| Formula | Symmetry | Case | Method | Remark | Result | experiment |
|---|---|---|---|---|---|---|
| PtPd₃As | C2/m | - | PET-MAD-S 1.6 (machine-learned potential) | - | volume 16.1 Å3/atom | - |
| HfZrAsP | P-3m1 | Ti substituting for Hf, 1 in 8 | MS-PBEl | doubtful: it includes the strain energy of another functional's geometry | substitutional energy 0.31 eV | - |
| Ni2AgAl3 | P4/mmm | - | MACE-MPA-0 (machine-learned potential) | - | volume 13.5 Å3/atom | - |
| YNiIn2 | Cmcm | - | SOGGA | - | volume 19.9 Å3/atom | volume 20.52 Å³/atom (diffraction) |
| Fe3Ge2 | C2/m | - | r2SCAN | - | unit-cell edge length a 8.684 angstrom; unit-cell parameter b 5.014 angstrom; c-axis lattice parameter 6.947 angstrom | - |
| CaMgHg₂Zn₃S₇ | Cm | - | vdW-DF2 | doubtful: it includes the strain energy of another functional's geometry | Mg₂Hg₂Zn₃S₇–Ca₂Hg₂Zn₃S₇ mixing energy (Cm endmembers as reference) 4.872 meV atom⁻¹ | - |
| WAl₅ | P6₃22 | Co dopant on a W site, 12.5% Co doping | PBEsol | - | N(E) within ~0.4 eV of EF 0.239 states/eV per atom | - |
| Ba₄CaAg | P4/mmm | (110) surface plane, 8.7-Å-thick slab | HSE06 | doubtful: it includes the strain energy of another functional's geometry | surface energy per unit area 0.32 J m⁻² | - |
| Hf5S7Se3 | Cm | sheet, 1 layer | HISS | - | computed minimum direct energy gap 2.157 eV; hole effective mass (harmonic mean over directions) 0.263 m₀ | - |
| ordered HfS₁.₆Se₀.₄ | C2/m | - | r2SCAN+rVV10 | - | hole effective mass (harmonic mean over directions) 0.775 m₀ | - |
| SrPtWO₆ | P312 | (11-20) surface plane, 10.5-Å-thick slab | HSE06 | doubtful: a missing or small moment may come from starting with too little spin, or none | IP 6.80 eV | - |
| Pt₃Al₂ | P6₃/mmc | (0001) surface plane, 13.0-Å-thick slab | MEAM (force field) | - | surface energy per unit area 1.37 J m⁻² | - |